First-principles data

crystal; space group; method; volume [Å³/atom]; experimental value
Sr2MgS3; P-3m1, trigonal; r2SCAN meta-GGA; 24.0; -
RbMnI2Br; I4cm; r2SCAN+U+rVV10; 36.2; -
AlTa3N4; Pm-3m, cubic; r2SCAN meta-GGA; 10.3; -
C5H4O3; P212121; r2SCAN+rVV10; 9.7; volume = 10.24 Å³/atom (100 K, diffraction)
Hf3Ir2PdAl3; P-62m; r2SCAN meta-GGA; 17.0; -
CaPdAl5; P4/mmm, tetragonal; r2SCAN meta-GGA; 18.3; -
ScRuIrIn; Pmmm, orthorhombic; r2SCAN meta-GGA; 16.4; -
Mg3InN; Pm-3m, cubic; r2SCAN meta-GGA; 16.6; -
Mn3RuRh12; P4/mmm; r2SCAN meta-GGA; 13.7; -
NaLi5Sn4; R3m; r2SCAN meta-GGA; 22.3; volume = 20.31 Å³/atom (diffraction)
C11H14N2O4; P21; r2SCAN+rVV10; 8.5; -
RhIr; C2/m, monoclinic; r2SCAN meta-GGA; 13.9; -
La2AuSn; P21/m, monoclinic; r2SCAN meta-GGA; 30.4; -
Y2CoIr4P3; P-4m2, tetragonal; r2SCAN meta-GGA; 15.9; -
Cs3HgH5; I4/mcm, tetragonal; r2SCAN meta-GGA; 24.8; -
Fr2Se2O5; Cm, monoclinic; r2SCAN+rVV10; 22.0; -
Hg3GeTe2F6; P-3m1, trigonal; r2SCAN+rVV10; 19.7; -
Sr2Au2Sb; C2/m, monoclinic; r2SCAN+rVV10; 28.7; -
α-neodymium metaborate; -; r2SCAN meta-GGA; 10.2; volume = 10.36 Å³/atom (diffraction)
CsCl-type LiPd; Pm-3m; r2SCAN meta-GGA; 13.0; volume = 13.19 Å³/atom (diffraction)
Rb2FeIF6; I4/mmm, tetragonal; r2SCAN+U; 20.8; -
B2 RhGa; -; r2SCAN meta-GGA; 13.5; volume = 13.55 Å³/atom (diffraction)
CaRh3As2; C2/m, monoclinic; r2SCAN meta-GGA; 16.8; -
Al2Sn2Se5; C2/m, monoclinic; r2SCAN+rVV10; 29.1; -
Ba4NpTa3O12; Im-3m, cubic; r2SCAN+U; 14.7; -
Ca2LaCu2GaO7; P1; r2SCAN+U; 12.8; -
NiTcCl6; P-31m, trigonal; r2SCAN+U+rVV10; 23.7; -
FeAuO; Cm, monoclinic; r2SCAN meta-GGA; 14.1; -
Hf2CoAs; P21/m, monoclinic; r2SCAN meta-GGA; 17.1; -
LaMg8Sb6; R-3; r2SCAN+rVV10; 27.3; -
CuMn5Cl12; C2/m, monoclinic; r2SCAN+U+rVV10; 22.5; -
K2H2S; I4/mmm, tetragonal; r2SCAN meta-GGA; 20.5; -